Simulation summary

With PET-OMAD-S (machine-learned potential), we obtain for zinc aluminate spinel (uniaxial strain ε = -1.5% along [110]) a lowest q = 0 optical phonon frequency ν_opt (minus sign if imaginary) of 181.4 cm-1.
Calculations on Ti4N (space group Pm-3m) with PBEsol yield a near-Fermi-level density of states (DOS, window half-width ≈ 0.4 eV) of 0.978 states/eV per atom.
Calculations on Sc2ZrPd3 (space group No. 71) with PET-OMat-S (machine-learned potential) yield a maximum zone-centre vibrational frequency of the computational cell of 212.2 cm-1.
Calculations on Nb2VMo (space group No. 225) with SevenNet-0 (machine-learned potential) yield a polycrystalline longitudinal sound velocity of 5.373 km s⁻¹, a speed of sound (shear waves, polycrystal) of 1.869 km s⁻¹ and a Debye temperature derived from elastic moduli of 248.5 K.
Calculations on yttrium oxyfluoride (YOF) (space group No. 129) with r²SCAN yield a volume of 11.6 Å3/atom. Experimentally, YOF (R-3m) has a volume of 13.10 Å³/atom (diffraction).
With OFR2, we obtain for pyrochlore lutetium titanate (space group No. 227) ((001) biaxial strain, ε = +0.5%) a calculated E_g of 2.71 eV.
With r2SCAN+rVV10, we obtain for BaMnSn (space group No. 129) a magnetic moment of 0.00 Bohr magnetons per atom.
With PBEsol, we obtain for Ru2AgCu3 (space group Amm2) (at 1.5 GPa) a near-Fermi-level density of states (DOS, window half-width ≈ 0.2 eV) of 1.202 states/eV per atom.
With LDA, we obtain for Mo4RuAlN2 (space group No. 187) a near-Fermi-level density of states (DOS, window half-width ≈ 0.2 eV) of 0.696 states/eV per atom.
With PBEsol, we obtain for IrCoSi2 (space group No. 4) a bulk modulus B_0 of 259 GPa.
With MS0, we obtain for SrMn2Sb2 (space group No. 164) (remark: not the ground state; doubtful: it relaxed to a cell whose proportions differ from the given one's by over 8%) a near-Fermi-level density of states (DOS, window half-width ≈ 0.2 eV) of 0.309 states/eV per atom, a degree of spin polarisation around E_F of -58.16 % and a largest local spin magnetic moment μ_spin of 4.403 μB.
Calculations on TiAlNb2O8 (space group No. 21) with HSE06 yield a formation energy from the elements of -2.87 eV atom⁻¹.
Calculations on Ba2NiCu (space group No. 160) with PBEsol yield a Debye temperature derived from elastic moduli of 125.0 K.
Calculations on ordered Zr0.5Ti0.5S2 (space group No. 74) with PET-OMAD-S (machine-learned potential) yield an energy of mixing ΔE_mix (reference states: TiS2 and ZrS2, both in space group Fd-3m) of 14.05 meV/atom.
With HSE12s, we obtain for Cd4MnSeTe4 (space group R3m) (remark: not the ground state) a largest local spin magnetic moment μ_spin of 4.737 μB.
Calculations on Nb3Mo2WB6 (space group No. 5) with PBEsol (remark: without LO-TO splitting) yield a maximum zone-center phonon frequency (no LO-TO splitting) of 691 cm-1.
Calculations on La2Sc3P4As (space group No. 44) ((010) biaxial strain, ε = +0.8%) with HSE06 yield a calculated E_g of 0.00 eV.
With v2-sregTM, we obtain for PdNi2Al (space group No. 123) a magnetic moment of 0.19 Bohr magnetons per atom.
Calculations on K2Na2MgZn3P4 (space group Fmm2) with AM05 yield a volume of 21.5 Å3/atom.
With r2SCAN+D3(BJ), we obtain for Cs2LiAlF6 (space group No. 164) (same cell size and shape as Cs2LiRhF6) a static ε_r of 8.1.
With PBEsol, we obtain for AuCu4Sn (space group No. 216) a near-Fermi-level density of states (DOS, window half-width ≈ 0.2 eV) of 0.356 states/eV per atom, a Drude plasma energy ħω_p averaged over directions of 7.136 eV and a product of resistivity and electron mean free path, averaged over directions of 8.922 10⁻¹⁶ Ω m².
With BLYP, we obtain for WPtAgAl (space group No. 216) a formation energy from the elements of 0.22 eV atom⁻¹.
Calculations on InGa3AlP5 (space group No. 160) with B3LYP yield a volume of 22.2 Å3/atom.
With PBEsol, we obtain for Ba2Cu3AgO4 (space group No. 12) a calculated E_g of 1.45 eV.
With HSE12s, we obtain for Y3SbAsSe (space group No. 5) a near-Fermi-level density of states (DOS, window half-width ≈ 0.4 eV) of 0.263 states/eV per atom and an energy of mixing ΔE_mix (reference states: Y3Sb2Se and Y3As2Se, both in space group Immm) of 16.78 meV/atom.
Calculations on KYS2 (space group No. 164) with LDA yield a volume of 24.6 Å3/atom. In experiments on KYS2 (R-3m), the volume is 25.54 Å³/atom (293 K, diffraction).
Calculations on TiNb2Sb (space group No. 40) with LDA yield a near-Fermi-level density of states (DOS, window half-width ≈ 0.2 eV) of 1.215 states/eV per atom.
Calculations on Cd6ZnS7 (space group No. 160) with r2SCAN+rVV10 yield a harmonic mean of the directional hole effective masses of 0.384 m0.
With PBEsol, we obtain for MgCd2SeSTe (space group Cm) (+2% biaxial strain in the (001) plane) (remark: without LO-TO splitting) a maximum zone-center phonon frequency (no LO-TO splitting) of 319 cm-1.
Calculations on YScAlN3 (space group P3m1) (+1.6% uniaxial strain along [1-100]) with LAK yield a volume of 11.7 Å3/atom.
With WC, we obtain for Ga2Te2Se (space group No. 109) an average electron effective mass of 0.38 m0.
Calculations on NaHf2N3 (space group No. 164) with PBEsol (remark: without LO-TO splitting) yield a maximum zone-center phonon frequency (no LO-TO splitting) of 635 cm-1.